DFT results

Within GGA-PBEsol, Ag2S2Sr [I4_1/amd, #141] is found to have a calculated largest energy gap near the Fermi level of 1.886 eV and a calculated energy gap between occupied and unoccupied states of 1.886 eV. When undoped BaBiSe3 (orthorhombic BaBiSe3 type, P212121) is measured, the band gap is 0.9 eV (powder, 300 K, diffuse reflectance). A neutral Ba interstitial in BaBiSe3 [P-1] (30-atom cell) was studied in HSE06, where its calculated largest energy gap near the Fermi level equals 0.849 eV and its calculated energy gap between occupied and unoccupied states equals 0.849 eV. The v_In^{0} defect (site 2 of 2) in Cl6In2KY [R3, #146] (30-atom host supercell) was studied in HSE06, where its calculated largest energy gap near the Fermi level equals 2.441 eV, its calculated energy gap between occupied and unoccupied states equals 1.288 eV, its M_tot per cell equals 1 μ_B and its max. atomic spin moment ms equals 0.453 μ_B. When undoped Cs4PbBr6 (R-3c) is measured, the optical gap is 3.94 eV (single crystal, 295 K, optical absorption). The Au_Pb defect in zero-dimensional perovskite tetracesium lead hexabromide [R-3c, #167] (1 of 4 replaced) was studied in r²SCANh, where its calculated largest energy gap near the Fermi level equals 2.548 eV, its calculated energy gap between occupied and unoccupied states equals 1.446 eV, its M_tot per cell equals 1 μ_B and its max. atomic spin moment ms equals 0.410 μ_B. When S4SiSr2 (P21/m) is measured, the optical gap is 4.35 eV (roughly, the onset of absorption, at an unstated temperature, by diffuse reflectance, on a powder). Within EV93, the Bi_S defect (site 2 of 3) in S4SiSr2 [P2_1/m, #11] (1 of 16 replaced) is found to have a calculated largest energy gap near the Fermi level of 1.281 eV and a calculated energy gap between occupied and unoccupied states of 0.818 eV. Within HSE06, the O_N defect (6-fold site) in ordered Mg2.5Zn0.5N2 [Pmmn, #59] (1 of 16 replaced) is found to have a calculated largest energy gap near the Fermi level of 1.681 eV and a calculated energy gap between occupied and unoccupied states of 0.000 eV. Within DD-PBE0, Ag3PSe4 [Pmn2_1, #31] is found to have a calculated largest energy gap near the Fermi level of 1.222 eV and a calculated energy gap between occupied and unoccupied states of 1.222 eV. The Au_Mg defect (next to 2 S and 4 Se) in ordered MgS0.8Se0.2 [I4/mmm, #139] (1 of 25 replaced) was studied in HSE06, where its calculated largest energy gap near the Fermi level equals 1.452 eV and its calculated energy gap between occupied and unoccupied states equals 0.000 eV. Within HSE06, the v_Hg^{0} defect (next to 2 S and 2 Se) in Hg2S6SeZn5 [P1, #1] (28-atom host supercell) is found to have a calculated largest energy gap near the Fermi level of 2.028 eV and a calculated energy gap between occupied and unoccupied states of 2.028 eV. As measured, Ge0.8Si0.2 (alloy, Fd-3m) has a band gap of 0.86 eV (single crystal). ordered Ge0.8Si0.2 [Cm, #8] was studied in HSE06, where its calculated largest energy gap near the Fermi level equals 0.973 eV and its calculated energy gap between occupied and unoccupied states equals 0.973 eV. As2K3Na2Rb [P3m1, #156] was studied in HISS, where its calculated largest energy gap near the Fermi level equals 0.961 eV and its calculated energy gap between occupied and unoccupied states equals 0.961 eV. Within r²SCAN+D3(BJ)-ATM, Rb substituting for K in perovskite KVF3 [Pm-3m] (1 in 8) (remark: not the ground state) is found to have a calculated largest energy gap near the Fermi level of 1.674 eV and a calculated energy gap between occupied and unoccupied states of 1.674 eV.